{"formula": "orthorhombic Mo2 Ta1 Ti1", "sg": "#35", "xc": "PBEsol", "formation energy [eV/atom]": -0.04}
{"formula": "rock salt ScAs", "sg": "#225", "xc": "PBE", "V/N [Å3/atom]": 20.7, "expt.": "volume = 20.39 Å³/atom (diffraction)"}
{"formula": "orthorhombic Al6 Nb1 W1", "sg": "#65", "xc": "PBEsol", "intrinsic resistivity at 300 K [μΩ-cm]": 68.4}
{"formula": "rhombohedral C2 Si1 Ti1", "sg": "#160", "xc": "SevenNet-0 (machine-learned potential)", "remark": "doubtful: it relaxed to a cell whose proportions differ from the given one's by over 8%", "wavenumber of the lowest-lying optical phonon at the Brillouin zone centre (negative if imaginary) [cm^-1]": 43.60}
{"formula": "hexagonal C2 Nb1 V1", "sg": "#187", "xc": "PBEsol", "mass density [g cm⁻³]": 5.941, "average nearest-neighbor distance [angstrom]": 2.064, "lattice parameter a [angstrom]": 3.575, "lattice parameter c [angstrom]": 4.239, "avg. NN distance at the Nb site (5 neighbors) [angstrom]": 2.086}
{"formula": "trigonal Mg1 Se2 Zn1", "sg": "#156", "xc": "LDA+SOC", "hole conductivity effective mass (directional harmonic mean) [mₑ]": 0.315}
{"formula": "Mg1 O1", "xc": "r2SCAN", "CBM effective mass [mₑ]": 0.35}
{"formula": "wurtzite ZnSe", "xc": "MACE-MPA-0 (machine-learned potential)", "total energy per atom referenced to the zinc-blende (B3) structure [meV per atom]": 1.31}
{"formula": "tetragonal Mg1 Se1 Te2 Zn2", "sg": "#119", "xc": "PET-OMat-S+D3(BJ) (machine-learned potential)", "G_Hill [GPa]": 18.37, "Young's modulus (Voigt–Reuss–Hill average) [GPa]": 48.82, "elastic constant C11 [GPa]": 79.84, "elastic constant C12 [GPa]": 22.06, "elastic constant C13 [GPa]": 39.49, "elastic constant C33 [GPa]": 66.08}
{"formula": "tetragonal B1 Ca3 N3", "sg": "#123", "case": "(001) biaxial strain, ε = -3.6%", "xc": "PBEsol", "wavenumber of the lowest-lying optical phonon at the Brillouin zone centre (negative if imaginary) [cm^-1]": 103.2}
{"formula": "trigonal Cd1 Hg1 S2", "sg": "#156", "case": "pressure: 4 GPa", "xc": "PBE0", "calculated direct band gap [eV]": 2.054}
{"formula": "tetragonal P1 Ta1", "sg": "#109", "case": "pressure: 4 GPa", "xc": "PBEsol", "remark": "without LO-TO splitting", "maximum zone-center phonon frequency (no LO-TO splitting) [cm^-1]": 418, "expt.": "P1 Ta1 (I41md) at ambient pressure: highest zone-centre phonon = 411 cm⁻¹ (single crystal, Raman at room temperature)"}